* Sc4FeCo3 [I4/mmm]: PET-OMat-S (machine-learned potential) mean atomic volume 15.1 Å³ per atom
* cobalt nickel silicide (Co3NiSi4) [P4/mmm, no. 123]: GGA-PBEsol cell length a 3.898 Å, lattice constant c 5.540 Å
* Sc6RuGe2 [P-62m], (10-10) surface, 6.2 Å film: r²SCAN DOS within ~0.2 eV of EF 0.779 states/eV per atom
* AlB2-type YB2 [P6/mmm], (10-11) surface, 6.8 Å film: HSE computed band gap 0.00 eV; vs observed: bulk YB2 (P6/mmm): band gap 0 eV (metallic, no gap)
* La2Au4Ag3 intermetallic [Fmmm, no. 69], (001) surface, 21.7 Å thin film: r²SCAN avg. NN distance rNN 2.896 Å, film thickness t from the outermost nuclear positions 19.58 Å, shortest interatomic distance d_min 2.750 Å
* ZrRuCoAl [Imm2]: r²SCAN cell length a 4.347 Å, lattice parameter b 4.349 Å, lattice constant c 6.148 Å, mass density 7.950 g/cc, avg. NN distance rNN 2.662 Å, avg. distance from Zr to its 8 NNs 2.662 Å
* Pt8Ga intermetallic [I4/mmm, no. 139]: TASK DOS within ~0.4 eV of EF 0.867 states/eV per atom
* CrRh2 [I4/mmm], (110) surface, 9.4 Å film: MS-PBEl (remark: doubtful: it includes the strain energy of another functional's geometry) specific surface energy 2.71 J/m^2
* L12 Fe3Pt [Pm-3m, no. 221]: GGA-PBEsol cell length a 3.673 Å; vs observed: a = 3.73 Å (L1_2 cubic)
* Ti2Cu3 [I4/mmm]: GGA-PBEsol mean atomic volume 13.4 Å³ per atom; vs observed: volume 13.77 Å³/atom (diffraction)
* stannite CCdTS [I-42m, no. 121]: LC-ωPBE computed largest energy gap near the Fermi level 6.165 eV, computed E_LUMO − E_HOMO 6.165 eV; vs observed: band gap 1.45 eV
* TiPd2 intermetallic [I4/mmm, no. 139], (001) surface, 8.6 Å thin film: r²SCAN DOS within ~0.2 eV of EF 0.893 states/eV per atom